Calculated properties

1. LiEuP (P6_3/mmc): r2SCAN+U energy of the trivalent state relative to the divalent state 1.00 eV per ion, (V_divalent − V_trivalent)/V_divalent 12.3 %
2. VReF6 (R-3): r2SCAN+U E_f -2.61 eV atom⁻¹
3. Tl2Cd2Te3 (C2/m): r2SCAN total magnetic moment per atom 0.00 Bohr magnetons per atom
4. MgNiAl2 (Fm-3m): PBE mass density 3.86 g/cc, energy above the convex hull of competing phases 265 meV per atom, E_coh per atom 3.40 eV atom⁻¹, D(EF) 0.46 per eV per atom
5. TlAuTe2 (P4/mbm): PBE volume per atom 33.9 A^3/atom
6. Li4TiO4 (P-43m): HSE06 volume per atom 9.4 A^3/atom
7. Yb3S2F4 (I4/mmm): PBE volume per atom 15.9 A^3/atom [lab value: volume = 15.48 Å³/atom (diffraction)]
8. Li4Co7O14 (C2/m): r2SCAN+U volume per atom 9.0 A^3/atom